Calculated properties

## Co2NiGe3 (No. 19)
r2SCAN meta-GGA results
formation energy: -0.04 eV per atom

## GeSiH2Cl2 (No. 59)
r2SCAN meta-GGA results
formation energy: -0.51 eV per atom

## Ba3GeNb32O56 (No. 1)
r2SCAN meta-GGA results
formation energy: -2.71 eV per atom

## Bi2OSe2 (P4/nmm)
r²SCAN+D4 results
formation energy: -0.74 eV per atom

## Tc3Ge5 (P-4n2)
r2SCAN meta-GGA results
formation energy: -0.20 eV per atom

## Li2Mg3SnP4 (No. 121)
HSEsol results
formation energy: -0.64 eV per atom

## AgBi6Zr6S19Cl5 (No. 11)
r²SCAN+rVV10 results
formation energy: -1.20 eV per atom

## GdBiV5O14(PO4) (No. 1)
r2SCAN meta-GGA results
formation energy: -2.52 eV per atom

## AuCrO2 (No. 166)
r²SCAN+U results
formation energy: -1.58 eV per atom

## ThHf2N2 (No. 166)
r2SCAN meta-GGA results
formation energy: -1.44 eV per atom

## Sr2HgGe3(PO4)6 (No. 12)
r²SCANh results
formation energy: -2.35 eV per atom

## SrAl2S4 (No. 66)
r2SCAN meta-GGA results
formation energy: -1.70 eV per atom

## CrAsO4 (No. 109)
HSE06 hybrid DFT results
formation energy: -1.68 eV per atom
expt.: CrAsO4 (phase not stated): formation enthalpy = -1062.1 kJ/mol (298.15 K)

## BeS (No. 160)
r2SCAN meta-GGA results
formation energy: -1.16 eV per atom
expt.: BeS (F-43m): formation enthalpy = -233 kJ/mol (298 K, thermochemical tables)

## HgCd4ZnTe2Se4 (No. 5)
r²SCAN+rVV10 results
formation energy: -0.57 eV per atom

## hexagonal TaB2
r2SCAN meta-GGA results
formation energy: -0.68 eV per atom
expt.: formation enthalpy = -209.3 kJ/mol (298 K)